Simulation summary

crystal & symmetry & system & theory & remark & heat of formation [eV atom⁻¹] & measured \\
\hline
indium(III) sulfide & - & two-dimensional crystal & PBE+D3 & - & -0.6 & - \\
Zr4C2SeS & P-3m1 & 2 + 2 superlattice & MACE-MPA-0 (machine-learned potential) & - & -1.3 & - \\
TiNbCN & P3m1 & - & DFT-r2SCAN & - & -1.2 & - \\
CaMgCd2Cl8 & P21/m & 2 + 2 superlattice & revPBE+D3(BJ) & doubtful: it includes the strain energy of another functional's geometry & -1.7 & - \\
orthorhombic WMoGe2Si2 & Cmm2 & 2 + 2 superlattice & DFT-PBEsol & - & -0.3 & - \\
monoclinic PtPdSi2 & P2_1/m & 1 + 1 superlattice & DFT-PBE & doubtful: it includes the strain energy of another functional's geometry & -0.6 & - \\
Cu2NiSn & Cmcm & - & SevenNet-0 (machine-learned potential) & - & -0.1 & Cu2NiSn (alloy, Fm-3m): formation enthalpy -56.39 kJ/mol, or -0.1461 eV/atom (298 K, tin solution drop calorimetry) \\
tetragonal Pt3Co3MoFe & P-4m2 & 1 + 1 superlattice & DFT-r2SCAN & doubtful: it includes the strain energy of another functional's geometry & -0.1 & - \\
orthorhombic Mo2VTaTi2 & Imm2 & 1 + 1 superlattice & DFT-PBEsol & - & 0.1 & - \\
rhombohedral Hf3CN & R-3 & - & PET-OMat-S (machine-learned potential) & - & -1.1 & - \\
TaSSe & - & two-dimensional crystal & DFT (LDA) & doubtful: it includes the strain energy of another functional's geometry & -1.0 & - \\
trigonal CdZnAgAuMg2 & P3m1 & 2 + 2 superlattice & DFT-PBE & - & -0.2 & - \\